{"compound": "diopside (CaMgSi2O6)", "space_group": "C2/c", "system": "-0.75% uniaxial strain along [010]", "method": "rigid-ion Morse (force field)", "volume [Å³/atom]": 11, "experiment": "unstrained CaMgSi2O6 (C2/c): volume 10.93 Å³/atom (10 K, diffraction)"}
{"compound": "SiGe", "space_group": "P-3m1", "system": "+3% biaxial strain in the (0001) plane", "method": "PET-OMAD-S (machine-learned potential)", "volume [Å³/atom]": 22}
{"compound": "AlGa₃N₄", "space_group": "Pc", "method": "GFN1-xTB (tight binding)", "volume [Å³/atom]": 13}
{"compound": "La2TaNbO8", "space_group": "C2", "system": "-1.5% biaxial strain in the (100) plane", "method": "PBEsol", "volume [Å³/atom]": 13}
{"compound": "rutile-type ZrO₂", "system": "+2.4% (100) biaxial strain", "method": "rigid-ion Morse (force field)", "volume [Å³/atom]": 13, "experiment": "unstrained ZrO2 (P21/c): volume 11.73 Å³/atom (298 K, diffraction)"}
{"compound": "B2 AlRu", "method": "PBE", "volume [Å³/atom]": 14, "experiment": "volume 13.39 Å³/atom (diffraction)"}
{"compound": "SrSi₆N₈", "space_group": "Imm2", "system": "uniaxial [001] strain of -4.5%", "method": "PET-OMat-S (machine-learned potential)", "volume [Å³/atom]": 12, "experiment": "unstrained SrSi6N8 (Imm2): volume 11.64 Å³/atom (diffraction)"}
{"compound": "W₂MoS₆O₃", "space_group": "Cmmm", "system": "P = 1 GPa", "method": "MACE-MPA-0 (machine-learned potential)", "volume [Å³/atom]": 23}
{"compound": "B1 LaTe", "method": "PET-MAD-S 1.6 (machine-learned potential)", "volume [Å³/atom]": 34, "experiment": "volume 32.91 Å³/atom (diffraction)"}
{"compound": "GeSnO₄", "space_group": "P-4m2", "method": "PBEsol", "volume [Å³/atom]": 11}
{"compound": "HfZr3O8", "space_group": "Pm", "system": "+2.4% biaxial strain in the (001) plane", "method": "PBEsol", "volume [Å³/atom]": 12}
{"compound": "Si₂GeO₆", "space_group": "C222", "system": "-0.8% (001) biaxial strain", "method": "PBE", "volume [Å³/atom]": 15}